Calculated properties

tetragonal CO2 (No. 136)
functional: DFT-LDA
atomic volume: 12.3 Å3/atom
observed: CO2 (Pa-3): volume 14.82 Å³/atom (150 K, diffraction)

V2Mo5 (C2/m)
functional: r²SCAN
atomic volume: 14.9 Å3/atom

rhombohedral B2AsBi (No. 160)
functional: GGA-PBEsol
atomic volume: 16.8 Å3/atom

cubic PbSn3Cu2 (No. 224)
functional: HSE
atomic volume: 23.2 Å3/atom

orthorhombic PbO2 (No. 62), uniaxial strain ∥ [010]: +1%
functional: r²SCAN
atomic volume: 13.5 Å3/atom
observed: unstrained PbO2 (P42/mnm): volume 13.88 Å³/atom (diffraction)

CsCl-type CoSi (Pm-3m)
functional: MACE-MPA-0 (machine-learned potential)
atomic volume: 10.4 Å3/atom

orthorhombic Sn4S3Se (No. 25)
functional: rev-vdW-DF2
atomic volume: 24.8 Å3/atom

orthorhombic Pd2Ti2GeSi (No. 26)
functional: GGA-PBEsol
atomic volume: 14.8 Å3/atom